A two-dimensional structure of CoCl2 (+1% uniaxial strain in its plane, at right angles to a shortest lattice vector) was studied in MACE-MPA-0 (machine-learned potential), where its lowest optical-branch frequency at the BZ center (negative for an imaginary mode) equals 143.3 cm^-1. Within r2SCAN meta-GGA, orthorhombic NiSi [#59] (remark: without LO-TO splitting) is found to have a highest optical phonon frequency at Γ of 422 cm^-1. As measured, NiSi (Pnma) has a highest zone-centre phonon of 398 cm⁻¹ (film, Raman scattering at room temperature). Within DFT (PBE), cubic Si3C5 [#215] is found to have a lattice constant a of 4.202 Å, a density of 3.230 g/cc and a mean nearest-neighbour distance of 1.746 Å. Within DFT (PBE), rhombohedral Bi2ZrSr [#166] is found to have an average volume per atom of 33.1 Å³/atom. Within DFT (PBEsol), monoclinic Al2Ga5InAs8 [#8] is found to have a density of 4.954 g/cc, a mean nearest-neighbour distance of 2.461 Å, a lattice constant a of 27.49 Å, a b-axis length of 4.035 Å, a unit-cell parameter c of 6.976 Å and a β (conventional cell) of 104.7 degrees. monoclinic WTa3Hf2C6 [#8] (+1% biaxial strain in the (001) plane) was studied in DFT (PBE), where its lattice constant a equals 14.04 Å, its b-axis length equals 3.224 Å, its unit-cell parameter c equals 6.343 Å, its density equals 13.76 g/cc, its mean nearest-neighbour distance equals 2.242 Å and its d_min(Hf–first shell) equals 2.258 Å. tetragonal GaBiO3 [#140] was studied in HSE06@PBE, where its theoretical Eg (direct) equals 2.719 eV. Within PET-OMat-S (machine-learned potential), Mg2HgTe3 [I-4m2] is found to have a lowest optical-branch frequency at the BZ center (negative for an imaginary mode) of 28.34 cm^-1. Within MACE-MPA-0 (machine-learned potential), Nd2HgGeO6 [P4/mmm] is found to have a lowest optical-branch frequency at the BZ center (negative for an imaginary mode) of -283.5 cm^-1. monoclinic Pb3Ti3S2O2 [#5] was studied in DFT-LDA (remark: doubtful: it includes the strain energy of another functional's geometry), where its heat of formation equals -1.12 eV/atom. MgSnO3 [Pm-3m] (at 10 GPa) was studied in GW (G0W0@PBE), where its theoretical Eg (direct) equals 4.011 eV. cubic Sn4Ge3C [#215] (+2.4% uniaxial strain along [111]) was studied in CHGNet 0.3.0 (machine-learned potential), where its average volume per atom equals 25.6 Å³/atom. FeNi2TeO6 [R3] was studied in HSE06 hybrid DFT (remark: not the ground state), where its maximum local spin moment equals 4.116 μ_B. Within Tersoff (force field), GeSi2 [C2/m] (+3% uniaxial strain along [100]) is found to have an elastic strain energy of 8.187 meV/atom and an axial stress under uniaxial loading (tensile positive) of 4.224 GPa. Within TPSS, orthorhombic In2Cu3Ag3 [#25] is found to have a DOS near EF (about ±0.2 eV) of 0.296 states/eV per atom. Within PBE+D3(BJ), hexagonal InS [#187] is found to have a heat of formation of -0.60 eV/atom. In the lab, InS (Pnnm) shows a formation enthalpy of -133.9 kJ/mol (298 K).